CaMnFeAs2 (I-4m2) / SevenNet-l3i5 (machine-learned potential) (remark: doubtful: it relaxed to a cell whose proportions differ from the given one's by over 8%) / elastic modulus C44 22.06 GPa / Poisson's ratio (Voigt–Reuss–Hill average) 0.341 / polycrystalline longitudinal sound velocity 4.353 km s⁻¹ / speed of sound (shear waves, polycrystal) 2.137 km s⁻¹ / ΘD (elastic) 276.7 K
AlSc2Ga3N6 (P31m) / MACE-MPA-0 (machine-learned potential) / elastic modulus C44 62.15 GPa / Poisson's ratio (Voigt–Reuss–Hill average) 0.298 / polycrystalline longitudinal sound velocity 7.143 km s⁻¹ / speed of sound (shear waves, polycrystal) 3.834 km s⁻¹ / ΘD (elastic) 551.3 K
InAl2GaO6 (R3) / SevenNet-l3i5 (machine-learned potential) / elastic modulus C44 82.63 GPa / max. Γ phonon freq. (computed cell) 670.2 1/cm / ΔE_mix vs. R3 GaAl3O6 and R3 GaIn3O6 46.17 meV/atom / Poisson's ratio (Voigt–Reuss–Hill average) 0.297 / polycrystalline longitudinal sound velocity 7.613 km s⁻¹ / speed of sound (shear waves, polycrystal) 4.088 km s⁻¹
Ta2CSe (P-6m2) / SevenNet-0 (machine-learned potential) / elastic modulus C44 56.60 GPa / Poisson's ratio (Voigt–Reuss–Hill average) 0.357 / polycrystalline longitudinal sound velocity 5.284 km s⁻¹ / speed of sound (shear waves, polycrystal) 2.490 km s⁻¹ / ΘD (elastic) 339.2 K
NbTaNa2O6 (P4/mmm) / MACE-MPA-0 (machine-learned potential) / elastic modulus C44 72.70 GPa / max. Γ phonon freq. (computed cell) 897.7 1/cm / Poisson's ratio (Voigt–Reuss–Hill average) 0.269 / polycrystalline longitudinal sound velocity 7.631 km s⁻¹ / speed of sound (shear waves, polycrystal) 4.293 km s⁻¹ / ΘD (elastic) 608.6 K
α-cristobalite SiO2 (P41212) / r2SCAN meta-GGA / elastic modulus C44 75.33 GPa; vs measured: C44 67.2 GPa (Brillouin scattering)
NiPdGeSi (Pmm2) / MACE-MPA-0 (machine-learned potential) / elastic modulus C44 53.46 GPa / Poisson's ratio (Voigt–Reuss–Hill average) 0.353
TlCsClBr (P4mm) / PET-OMAD-S (machine-learned potential) / elastic modulus C44 1.24 GPa
GaBaO2F (P4/mmm) / DFT-LDA / elastic modulus C44 87.73 GPa / Poisson's ratio (Voigt–Reuss–Hill average) 0.256 / polycrystalline longitudinal sound velocity 6.248 km s⁻¹ / speed of sound (shear waves, polycrystal) 3.580 km s⁻¹ / ΘD (elastic) 512.2 K
Sc2S2Se (I-4m2) / r2SCAN meta-GGA (remark: doubtful: the cell is unstable against strain in DFT) / elastic modulus C44 3.42 GPa
NbHfCN (P3m1) / MACE-MPA-0 (machine-learned potential) / elastic modulus C44 128.6 GPa / Poisson's ratio (Voigt–Reuss–Hill average) 0.259
GaInAlScO6 (R3) / GGA-PBEsol / elastic modulus C44 87.23 GPa / max. Γ phonon freq. (computed cell) 668.5 1/cm / ΔE_mix vs. R3 Sc2InGaO6 and R3 Al2InGaO6 -2.493 meV/atom / Poisson's ratio (Voigt–Reuss–Hill average) 0.304 / polycrystalline longitudinal sound velocity 7.576 km s⁻¹ / speed of sound (shear waves, polycrystal) 4.023 km s⁻¹